Calculated properties

Task: estimate the GGA-PBEsol result for Na4CuPdF8 [P-1].
Answer: energy of formation -2.1 eV per atom

Task: estimate the PET-OMAD-S+D3(BJ) (machine-learned potential) result for ordered In0.5Al0.5Sb [R3m].
Answer: energy of formation 0.0 eV per atom

Task: estimate the AM05 result for CoPt [Pmma] (remark: doubtful: it includes the strain energy of another functional's geometry).
Answer: energy of formation -0.1 eV per atom
Experimentally, CoPt (P4/mmm) has a formation enthalpy of -25 kJ/mol, or -0.13 eV/atom (thermochemical compilation).

Q: What does SevenNet-0 (machine-learned potential) give for SrPbF4 [R-3m]?
A: The energy of formation is -3.1 eV per atom.

Task: estimate the GGA-PBEsol result for Sr4HfZr3O12 [P4/m].
Answer: energy of formation -3.4 eV per atom

Task: estimate the r²SCAN result for LiCuO [I4/mmm].
Answer: energy of formation -1.3 eV per atom
Measurements on it find a formation enthalpy of -391.1 kJ/mol (powder, 298 K, HCl solution calorimetry at room temperature).

Q: What does PBE+D3(BJ) give for InGaSSe [R3m]?
A: The energy of formation is -0.6 eV per atom.

Q: What does SevenNet-l3i5+D3(BJ) (machine-learned potential) give for KSrCO3F [P-6m2]?
A: The energy of formation is -2.5 eV per atom.

Task: estimate the PET-OMat-S (machine-learned potential) result for Mg2HgZn2Te5 [R3m].
Answer: energy of formation -0.6 eV per atom

Q: What does GGA-PBE give for Y2Sc3InN6 [Pm]?
A: The energy of formation is -1.4 eV per atom.

Q: What does rVV10 give for CoSBr [Pmmn]?
A: The energy of formation is -0.6 eV per atom.

Q: What does PET-OMat-S (machine-learned potential) give for ordered Sn0.125Si0.375Ge0.5 [P-43m]?
A: The energy of formation is 0.1 eV per atom.

Task: estimate the MACE-MPA-0+D3(BJ) (machine-learned potential) result for ZrO2 [Pca21].
Answer: energy of formation -3.6 eV per atom
As measured, ZrO2 (monoclinic, P21/c) has a formation enthalpy of -1100.6 kJ/mol (298 K).

Q: What does SevenNet-l3i5+D3(BJ) (machine-learned potential) give for Sb2S3 [R-3m]?
A: The energy of formation is -0.4 eV per atom.
Experiment gives Sb2S3 (amorphous) a formation enthalpy of -35.2 kcal/mol (298 K, orange form).

Task: estimate the GGA-PBEsol result for A15 Nb3Si [Pm-3n].
Answer: energy of formation -0.4 eV per atom

Q: What does GGA-PBEsol give for Sr2TiNbO6 [P4/mmm]?
A: The energy of formation is -3.3 eV per atom.

Q: What does r2SCAN+D4 give for a sheet of ordered In0.5Ga0.5Se [P63mc] (1-layer)?
A: The energy of formation is -0.6 eV per atom.

Task: estimate the GGA-PBE result for ordered Ge0.5Si0.5O2 [Cmmm].
Answer: energy of formation -2.1 eV per atom

Task: estimate the GGA-PBEsol result for SrCaZrTiO6 [I-4] (remark: doubtful: it includes the strain energy of another functional's geometry).
Answer: energy of formation -3.3 eV per atom

Task: estimate the SCAN result for MgZnSSe [P3m1] (remark: doubtful: it includes the strain energy of another functional's geometry).
Answer: energy of formation -1.2 eV per atom

Q: What does GGA-PBEsol give for B33 ZrNi [Cmcm]?
A: The energy of formation is -0.5 eV per atom.
Measurements on it find a formation enthalpy of -101 kJ/mol (298 K, direct synthesis calorimetry).

Task: estimate the r2SCAN+D3(BJ) result for zinc blende BP (remark: doubtful: it includes the strain energy of another functional's geometry).
Answer: energy of formation -0.5 eV per atom
Experiment gives BP (F-43m) a formation enthalpy of -115.5 kJ/mol, or -0.5984 eV/atom (298 K, fluorine combustion calorimetry).

Task: estimate the r2SCAN+D3(BJ) result for a sheet of monoclinic As2Se3 (1-layer).
Answer: energy of formation 0.0 eV per atom

Q: What does PBE+D3(BJ) give for NaSr2O6Cl [Fm-3m]?
A: The energy of formation is -1.6 eV per atom.